{"formula": "Ga4AlSb5", "sg": "R3m, No. 160", "xc": "PET-OMat-S+D3(BJ) (machine-learned potential)", "volume [Å³ per atom]": 28.9}
{"formula": "SnPbSi6C4Ge4", "sg": "Pm, No. 6", "xc": "DFT (PBE)", "volume [Å³ per atom]": 17.3}
{"formula": "GeSnSi2O8", "sg": "Immm", "xc": "DFT-LDA", "volume [Å³ per atom]": 9.1}
{"formula": "CdHg5S6", "sg": "Pm, No. 6", "xc": "Stillinger-Weber (force field)", "volume [Å³ per atom]": 25.1}
{"formula": "Sr2Ca2Bi2O", "sg": "Imm2", "xc": "r2SCAN meta-GGA", "volume [Å³ per atom]": 29.4}
{"formula": "CdZnTe2", "sg": "Cm", "xc": "r2SCAN meta-GGA", "volume [Å³ per atom]": 31.7}
{"formula": "CsRbO2", "sg": "Imm2, No. 44", "xc": "DFT (PBEsol)", "volume [Å³ per atom]": 23.5}
{"formula": "PdSb2", "sg": "C2/c", "xc": "DFT (PBEsol)", "volume [Å³ per atom]": 24.6, "observed": "PdSb2 (Pa-3): volume 22.45 Å³/atom (diffraction)"}
{"formula": "Pb2TeS", "sg": "R-3m, No. 166", "xc": "DFT (PBEsol)", "volume [Å³ per atom]": 29.3}
{"formula": "B1 RbF", "xc": "AM05", "volume [Å³ per atom]": 22.3, "observed": "volume 22.43 Å³/atom (diffraction)"}
{"formula": "fcc LaH3", "xc": "PET-OMAD-S (machine-learned potential)", "volume [Å³ per atom]": 10.4}
{"formula": "WVGe4", "sg": "F222, No. 22", "xc": "r2SCAN meta-GGA", "remark": "doubtful", "volume [Å³ per atom]": 15.2}
{"formula": "Ba2LaNbO6", "sg": "C2/m, No. 12", "xc": "DFT (PBEsol)", "volume [Å³ per atom]": 15.9, "observed": "volume 16.10 Å³/atom (diffraction)"}
{"formula": "Ag", "sg": "I4/mmm", "xc": "DFT (PBE)", "volume [Å³ per atom]": 17.8, "observed": "Ag (Fm-3m): volume 17.05 Å³/atom (293 K, diffraction)"}
{"formula": "NiCuAl", "sg": "P3m1", "xc": "EAM (force field)", "remark": "doubtful: it relaxed to a cell whose proportions differ from the given one's by over 8%", "volume [Å³ per atom]": 13.1}
{"formula": "NiBiP", "sg": "Pca21, No. 29", "xc": "PET-OMat-S (machine-learned potential)", "volume [Å³ per atom]": 18.5}